Simulation summary

When Zr4Ba4O11 in P4/mmm, No. 123 is calculated with r2SCAN meta-GGA, the ΔEf is -3.44 eV/atom. We ran HSE06 hybrid DFT on ZnSnN2 in P3m1 and found that its ΔEf is 0.17 eV/atom. We ran r2SCAN meta-GGA on monoclinic molybdenum dioxide in P21/c, No. 14 and found that its K0 is 240 GPa. We ran r2SCAN meta-GGA on SnNb2O6 in R3 and found that its K0 is 34 GPa. Experimentally, Cu3As (I-43d) has a density of 8 g/cm³ (cubic). When tricopper arsenide in I-43d, No. 220 is calculated with r2SCAN meta-GGA, the volumetric mass density is 8.04 g/cm^3, the energy above the convex hull of competing phases is 7 meV per atom, the cohesive energy is 3.63 eV/atom and the density of states at the Fermi level is 0.20 per eV per atom. As measured, CsBO2 (R-3c) has a formation enthalpy of -972 kJ/mol, or -2.519 eV/atom (298 K). When CsBO2 in R-3c is calculated with r²SCAN+rVV10, the ΔEf is -2.47 eV/atom. We ran r2SCAN meta-GGA on Ti8CN2(100) in C2/m, No. 12 and found that its electron work function is 3.67 eV. When Al10Ni5Fe4(110) in I4/m, No. 87 (non-spin-polarized) is calculated with DFT (PBEsol), the γ_surf is 2.32 J/m2. We ran r2SCAN meta-GGA on Ta2TiSb in P4/nmm, No. 129 and found that its total magnetic moment per atom is 0.00 μB per atom. We ran a Pourbaix diagram (r²SCAN, with tabulated energies of ions and oxides) on Ni3Cd2Sn in Fmm2 (pH: 5) and found that its thermodynamic driving force for aqueous decomposition at pH 5 and a potential of 0 V is 0.35 eV/atom, its fraction of atoms, not counting oxygen and hydrogen, that pass into solution or the gas phase at pH 5 and a potential of 0 V is 83 % and its V(O-containing solid products)/V(parent) at pH 5, E = 0 V is 0.4. Experiment gives KBiS2 (R-3m) a volume of 27.18 Å³/atom (293 K, diffraction). When potassium bismuth sulfide in R-3m, No. 166 is calculated with rev-vdW-DF2, the mean atomic volume is 26.9 A^3/atom. When Rh4Mg9Ca2 in I4/mmm, No. 139 is calculated with r2SCAN meta-GGA, the volumetric mass density is 4.11 g/cm^3, the energy above the convex hull of competing phases is 40 meV per atom, the cohesive energy is 3.10 eV/atom and the density of states at the Fermi level is 0.44 per eV per atom. When Zn4KP3 in R-3m, No. 166 is calculated with HSE06 hybrid DFT, the calculated minimum direct energy gap is 1.42 eV. When TlNb4Hf4Si8Sb4Te4 in Cmmm, No. 65 is calculated with r²SCAN+rVV10, the K0 is 69 GPa. We ran HSE06 hybrid DFT on V3CrO9 in C2/c, No. 15 and found that its calculated minimum direct energy gap is 3.24 eV. We ran r2SCAN meta-GGA on Cd4Ba3O7(001) in C2/m, No. 12 and found that its γ_surf is 0.80 J/m2. When Zn3Li2K2S5(112) in I-4, No. 82 is calculated with r2SCAN meta-GGA, the γ_surf is 0.40 J/m2. We ran DFT (PBEsol) on the (001) surface of ZrIr in Pnma and found that its electron work function is 4.04 eV. When Ta5ZrC6 in C2/m, No. 12 is calculated with r2SCAN meta-GGA, the elongation of the equilibrium crystal habit is 1, the flatness of the Wulff construction is 1, the area-weighted mean surface energy from the Wulff construction is 1.73 J/m2, the energy of formation of a 5 nm nanocrystal is -0.573 eV/atom and the sphericity of the Wulff shape is 0.81. We ran r2SCAN meta-GGA on Zr4CuSe4S4 in F-43m, No. 216 and found that its total magnetic moment per atom is 0.00 μB per atom. When BeSiN2 in Pmc21 is calculated with HSE06 hybrid DFT, the total magnetic moment per atom is 0.00 μB per atom. We ran r²SCAN+rVV10, averaged at 300 K on HgNa2F4 in Fd-3m, No. 227 and found that its average effective mass of holes is 5.09 m_0. When GdB2C2 in P4/mbm is calculated with r2SCAN meta-GGA, the volumetric mass density is 6.44 g/cm^3, the energy above the convex hull of competing phases is -68 meV per atom, the cohesive energy is 6.84 eV/atom and the density of states at the Fermi level is 0.18 per eV per atom. When GaNaH3 in P21/c, No. 14 is calculated with r2SCAN meta-GGA, the ΔEf is -0.18 eV/atom. When Cr5MnMgTe8 in C2/m, No. 12 is calculated with r2SCAN meta-GGA, the volumetric mass density is 6.01 g/cm^3, the energy above the convex hull of competing phases is 46 meV per atom, the cohesive energy is 3.20 eV/atom and the density of states at the Fermi level is 0.22 per eV per atom. When GaInCaO4 in Pnma, No. 62 is calculated with r2SCAN meta-GGA, the mean atomic volume is 13.7 A^3/atom. When CoTh (Cmcm) is measured, the volume is 21.16 Å³/atom (diffraction). When CrB-type CoTh is calculated with r²SCAN+rVV10, the mean atomic volume is 20.1 A^3/atom. We ran r2SCAN meta-GGA on Ti7NiO16 in P2/c, No. 13 and found that its volumetric mass density is 4.03 g/cm^3 and its cohesive energy is 6.42 eV/atom. We ran HSE06 hybrid DFT on HfSi2N4 in P-3m1, No. 164 and found that its total magnetic moment per atom is 0.00 μB per atom. When indium bismuthide(001) in P4/nmm, No. 129 is calculated with RPBE, the DFT-RPBE adsorption energy E_ads of H is 0.86 eV, the RPBE adsorption energy of HCOO is 0.10 eV and the RPBE adsorption energy of H relative to that of HCOO is 0.76 eV. We ran r²SCAN+rVV10 on TaNb5O24P4F2 in P21/c, No. 14 and found that its mean atomic volume is 14.3 A^3/atom. When B2 rhodium aluminide is calculated with r2SCAN meta-GGA, the shear modulus of elasticity is 117 GPa and the Young's modulus of elasticity is 297 GPa.